* Mn2Fe2HfZrSi4 (C222), +3.6% shear strain between [010] and [001]: HSE magnetization M 1.17 μB/atom
* Ti3Mo3Ge2Si (P-62m), +1% uniaxial strain along [0001]: mBEEF average volume per atom 15.2 Å³/atom
* Ga4PAs3 (P-43m): r²SCAN (remark: without LO-TO splitting) highest Γ-point phonon frequency 343 cm^-1
* CdNa2SiSe4 (I-42m, no. 121): GGA-PBEsol average volume per atom 23.2 Å³/atom
* Bi2TeS3 (P1, no. 1): GGA-PBEsol average volume per atom 28.7 Å³/atom
* Cd5STe4 (R3m, no. 160): Stillinger-Weber (force field) lowest q = 0 optical phonon frequency ν_opt (minus sign if imaginary) 31.86 cm^-1
* monoclinic As2Se3, uniaxial strain ∥ [001]: -1%: HSE06+D3(BJ) average volume per atom 23.7 Å³/atom; vs observed: unstrained As2Se3 (P21/c): volume 25.93 Å³/atom (diffraction)
* GeCdZn5Se7 (R3m, no. 160): GGA-PBEsol average volume per atom 24.1 Å³/atom
* Na2RbCsSe2 (P4mm, no. 99): PET-MAD-S 1.6 (machine-learned potential) average volume per atom 32.3 Å³/atom
* RbTlGe2Cl6 (R3): r²SCAN (remark: doubtful: it relaxed to a cell whose proportions differ from the given one's by over 8%) formation energy -1.26 eV per atom
* InAu2 (I4/mmm, no. 139): PET-OMAD-S (machine-learned potential) bulk modulus B 105 GPa
* TiZrHfSSe5 (P1, no. 1): BEEF-vdW average volume per atom 26.1 Å³/atom